Computed values

With r2SCAN, we obtain for Li2AuPSe4 (I-4) a cell volume per atom of 24 Å³/atom.

With r2SCAN, we obtain for VZnRbO4 (No. 14) a cell volume per atom of 17 Å³/atom.

Calculations on Co3LiO4 (No. 65) with r2SCAN+U yield a cell volume per atom of 9 Å³/atom.

With r2SCAN, we obtain for CuK4O2I (No. 40) a cell volume per atom of 28 Å³/atom.

Calculations on AlGaCdTe4 (No. 82) with r2SCAN+rVV10 yield a cell volume per atom of 32 Å³/atom.

With r2SCAN+rVV10, we obtain for anti-Ruddlesden–Popper Ba4As2O a cell volume per atom of 32 Å³/atom.

Calculations on Pt2Ca2Ge (No. 71) with PBE yield a cell volume per atom of 22 Å³/atom.

Calculations on In6Te4Se5 (Cm) with PBE yield a cell volume per atom of 33 Å³/atom.

Calculations on Ti2B2S (P63/mmc) with r2SCAN+rVV10 yield a cell volume per atom of 11 Å³/atom.

With r2SCAN, we obtain for La6PbBi (Fm-3m) a cell volume per atom of 33 Å³/atom.

With r2SCAN+rVV10, we obtain for TaCsO2F2 (No. 189) a cell volume per atom of 18 Å³/atom.

Calculations on Mo2BaAs2 (No. 148) with r2SCAN+rVV10 yield a cell volume per atom of 26 Å³/atom.

With r2SCAN, we obtain for Al3Be3C3N (No. 160) a cell volume per atom of 9 Å³/atom.

With r2SCAN, we obtain for LiF (R3m) a cell volume per atom of 10 Å³/atom. Experiment gives LiF (Fm-3m) a volume of 8.17 Å³/atom (diffraction).

Calculations on PbGeO3 (R-3) with rev-vdW-DF2 yield a cell volume per atom of 16 Å³/atom. Experimentally, PbGeO3 (P2/c) has a volume of 15.95 Å³/atom (diffraction).

With r2SCAN, we obtain for SnPtYLi (No. 216) a cell volume per atom of 19 Å³/atom.